* kalsilite (KAlSiO4) (P6_3, hexagonal): r2SCAN+rVV10 (remark: without LO-TO splitting) highest Γ-point phonon frequency 1125 cm-1
* tetragonal RbCl5 (I4/mmm, tetragonal): r2SCAN+rVV10 (remark: without LO-TO splitting) highest Γ-point phonon frequency 479 cm-1
* tetragonal CsAuS2 (P4/mbm, tetragonal): r2SCAN+rVV10 (remark: without LO-TO splitting) highest Γ-point phonon frequency 333 cm-1
* rhombohedral magnesium carbodiimide (R3m, rhombohedral): r²SCAN (remark: without LO-TO splitting) highest Γ-point phonon frequency 2241 cm-1
* trigonal NaSc(SO4)2 (P3, trigonal): r2SCAN+rVV10 (remark: without LO-TO splitting) highest Γ-point phonon frequency 1333 cm-1
* monoclinic ScZr2O5Br (P2_1/c, monoclinic): r2SCAN+D4 (remark: without LO-TO splitting) highest Γ-point phonon frequency 816 cm-1
* hexagonal sodium tin tribromide (P6_3, hexagonal): r2SCAN+rVV10 (remark: without LO-TO splitting) highest Γ-point phonon frequency 204 cm-1
* monoclinic SiO(SO4) (C2/c, monoclinic): r2SCAN+rVV10 (remark: without LO-TO splitting) highest Γ-point phonon frequency 1230 cm-1
* BAsO4 (P2/c): r²SCAN (remark: without LO-TO splitting) highest Γ-point phonon frequency 1128 cm-1
* monoclinic LiAl(CN2)2 (C2/m, monoclinic): r2SCAN+rVV10 (remark: without LO-TO splitting) highest Γ-point phonon frequency 2176 cm-1
* hexagonal NaHgBS3 (P-6c2, hexagonal): r2SCAN+rVV10 (remark: without LO-TO splitting) highest Γ-point phonon frequency 846 cm-1
* cubic rubidium silicofluoride (Fm-3m, cubic): r²SCAN (remark: without LO-TO splitting) highest Γ-point phonon frequency 725 cm-1; vs expt.: highest zone-centre phonon = 732 cm⁻¹ (powder, infrared absorption in Nujol mull)
* matlockite (lead chloride fluoride): HSE06 (remark: without LO-TO splitting) highest Γ-point phonon frequency 288 cm-1
* M'-LuTaO4 (P2/c): r²SCAN (remark: without LO-TO splitting) highest Γ-point phonon frequency 821 cm-1
* monoclinic zinc tungsten oxide: r2SCAN+rVV10 (remark: without LO-TO splitting) highest Γ-point phonon frequency 906 cm-1; vs expt.: highest zone-centre phonon = 906.9 cm⁻¹ (wolframite, 298 K, highest Raman-active mode, Ag; infrared modes not listed, Raman spectroscopy)
* rhombohedral copper scandium oxide (R-3m, rhombohedral): HSE06 (remark: without LO-TO splitting) highest Γ-point phonon frequency 528 cm-1